Computed values

## laitakarite (Bi4Se3), +1.2% uniaxial strain along [11-20]
HSE06+D3(BJ) results
cell volume per atom: 29 Å³ per atom
measured: unstrained Bi4Se3 (R-3m): volume = 30.08 Å³/atom (diffraction)

## tetragonal V5WRu4 [P4/mmm]
PBEsol results
cell volume per atom: 13 Å³ per atom

## tetragonal Ni3P2 [P-4m2]
r²SCAN results
cell volume per atom: 12 Å³ per atom

## Ag2Cu3Al5 [Cm], -1.6% biaxial strain in the (100) plane
PET-OMAD-S (machine-learned potential) results
cell volume per atom: 15 Å³ per atom

## monoclinic BiAsTe3 [P2_1/m]
PET-OMat-S (machine-learned potential) results
cell volume per atom: 34 Å³ per atom

## cubic AsTe [Fm-3m], +1% uniaxial strain along [001]
PBEsol results
cell volume per atom: 25 Å³ per atom

## Nb3Mo3PbGe [R3]
WC results
cell volume per atom: 17 Å³ per atom

## monoclinic HgPbMg2Te4 [C2/m]
PET-OMat-S (machine-learned potential) results
cell volume per atom: 30 Å³ per atom

## cubic SnTe2 [Pa-3]
r²SCAN results
cell volume per atom: 37 Å³ per atom

## orthorhombic Cu2CrSiSe4 [Pmn2_1], +3.6% biaxial strain in the (100) plane
r²SCAN results
cell volume per atom: 22 Å³ per atom

## TiAu6Sn [C2/m]
PET-OMAD-S (machine-learned potential) results
cell volume per atom: 18 Å³ per atom

## O3-NaScO2
PBEsol results
cell volume per atom: 12 Å³ per atom
measured: volume = 11.77 Å³/atom (diffraction)

## tetragonal Hf2TaTiCr8 [P-4m2]
PBEsol results
cell volume per atom: 14 Å³ per atom

## trigonal WNb3C2N2 [P3m1]
SevenNet-l3i5 (machine-learned potential) results
cell volume per atom: 11 Å³ per atom

## monoclinic ZnWO4
CHGNet 0.3.0 (machine-learned potential) results
cell volume per atom: 12 Å³ per atom
measured: volume = 11.07 Å³/atom (293 K, diffraction)

## orthorhombic Ca2Zn6SiGe [Amm2]
PET-OMat-S (machine-learned potential) results
cell volume per atom: 19 Å³ per atom